Q: What does HSE06@PBE give for the (001) surface of PdF2-type MgF₂ (9.9 Å slab)?
A: The ionization potential is 10.06 eV.

Q: What does PBE+D3(BJ) give for ZrSe3 [P21/m]?
A: The avg. interlayer spacing is 9.270 Å.

Task: estimate the PBEsol result for the (0001) surface of Al₂S₃ [R3̄c] (10.9 Å slab).
Answer: electron affinity 5.68 eV

Q: What does WC give for a (111) film of Rb2S (about 9 Å thick, with K for the outermost Rb)?
A: The electron affinity is 0.72 eV.

Task: estimate the r2SCAN result for ThTl3 [Pm-3m].
Answer: volume per atom 27.7 Å³/atom

Task: estimate the PBEsol result for the Brᵢ⁰ defect in vacancy-ordered double perovskite Rb₂TeBr₆ (36-atom supercell).
Answer: total spin moment m_s of the cell 1 μB and highest spin moment of any atom 0.370 μB

When PbTe (Fm-3m) is measured, the ionisation energy is 5 eV (photoemission threshold).
Q: What does LDA give for the (110) surface of rock-salt PbTe [Fm-3m] (18.2 Å film)?
A: The ionization potential is 4.92 eV.

Task: estimate the rSCAN result for a sheet of HfVSe4 [C2/m] (2 layers).
Answer: electronic DOS in a window of about ±0.2 eV centered on the Fermi energy 0.292 states/eV per atom, spin polarisation near the Fermi level 66.41 % and highest spin moment of any atom 1.389 μB

Task: estimate the LDA result for the (111) surface of cuprite Cu₂O (10.0 Å slab) (remark: doubtful: it includes the strain energy of another functional's geometry).
Answer: specific surface energy 1.14 J m-2

Q: What does r2SCAN give for the (010) surface of CdZnTe₂ [Cm] (6.6 Å slab)?
A: The calculated direct band gap is 2.058 eV.

Task: estimate the PBEsol result for the (110) surface of ZrSiO₄ [F4̄3m] (8.8 Å slab).
Answer: specific surface energy 1.46 J m-2

Q: What does PBEsol give for Ge₃Sn₃N₈ [P6̄]?
A: The calculated band-gap energy is 0.74 eV.

Measurements on bulk In2Ge2O7 (C2/m) find a band gap of 4.43 eV.
Q: What does PBE give for the (110) surface of thortveitite-type In2Ge2O7 [C2/m] (15.9 Å film)?
A: The calculated band-gap energy is 1.47 eV.

Q: What does PBEsol give for MgAlB₄ [Immm]?
A: The electronic DOS in a window of about ±0.4 eV centered on the Fermi energy is 0.140 states/eV per atom.

Q: What does LDA give for the (110) surface of RuNiAl₂ [P4/mmm] (10.5 Å slab)?
A: The vacuum work function is 5.08 eV.

Q: What does r2SCAN give for the (100) surface of Mg₂Hg [Pnma] (6.1 Å slab)?
A: The vacuum work function is 3.55 eV.

Q: What does HSEsol give for the (010) surface of Hg2ZnTe3 [Imm2] (20.6 Å film)?
A: The ionization potential is 5.44 eV.

Task: estimate the PBE+D3(BJ) result for SrCaPbSnO₆ [Cm].
Answer: volume per atom 14.0 Å³/atom

Experiment gives NiSbS (P213) a = 5.91 Å (ullmannite, X-ray diffraction).
Q: What does r2SCAN give for NiSbS [P213]?
A: The cell parameter a is 5.930 Å.

Task: estimate the r²SCAN+D3(BJ) result for a neutral Bi-on-Se antisite (next to 3 Bi and 3 Sb) in BiSb3Se3Te3 [Cm] (30-atom cell).
Answer: average nearest-neighbor outward relaxation at the defect site 0.064 Å and largest displacement of a host atom 0.144 Å

As measured, MgGeN2 (Pna21) has a band gap of 4.28 eV (film, optical transmittance).
Task: estimate the HSE03 result for orthorhombic MgGeN₂ [Pna2₁].
Answer: calculated band-gap energy 3.88 eV

Task: estimate the optB86b-vdW result for the (101̄0) surface of Mg₂SnS₃ [P3̄m1] (13.1 Å slab).
Answer: electron affinity 3.43 eV

Q: What does PBEsol give for the (100) surface of In3GaTe2Se2 [C2] (8.1 Å film) (remark: doubtful: the cells may differ in a second way, such as a distortion that only some of them made, so their differences needn't come from the stated change)?
A: The specific surface energy is 0.16 J m-2.

Task: estimate the r2SCAN result for a two-dimensional crystal of ZrSnS₂Se₂ [Pm] (1-layer).
Answer: vacuum work function 6.12 eV

Task: estimate the PW91 result for the (100) surface of HfGeO4 [Cmmm] (16.5 Å film).
Answer: ionization potential 7.71 eV

Q: What does LDA give for Ga₅P₄As [Imm2] (remark: doubtful: it includes the strain energy of another functional's geometry)?
A: The formation energy per atom is -0.39 eV atom⁻¹.

Task: estimate the PBE result for CuNiSeS [P3m1] (remark: doubtful: it includes the strain energy of another functional's geometry).
Answer: mixing energy relative to CuNiS₂ and CuNiSe₂ in the P3m1 structure 7.037 meV atom⁻¹

Q: What does PBE give for the (010) surface of Ta2Mo3 [Fmmm] (9.2 Å film)?
A: The average nearest-neighbor distance ⟨d_NN⟩ is 2.718 Å, the slab thickness d between the centres of the outermost atoms is 6.992 Å and the minimum distance between any two atoms is 2.671 Å.

Task: estimate the PBEsol result for a (110) film of MgZnO2 (about 8 Å thick ({100} on the underlying cubic axes), with Ge for the outermost Zn).
Answer: ionization potential 4.39 eV

Task: estimate the PBE result for the (111) surface of Mo [Im3̄m] (7.3 Å slab).
Answer: electronic DOS in a window of about ±0.2 eV centered on the Fermi energy 0.978 states/eV per atom

Task: estimate the PBE result for the (100) surface of WGe₂ [I4/mmm] (6.7 Å slab).
Answer: vacuum work function 4.76 eV

Task: estimate the r2SCAN result for the B_{C} defect (next to 4 Si) in SiGeC₂ [P4̄m2] (site fraction 1/16).
Answer: substitutional energy 2.14 eV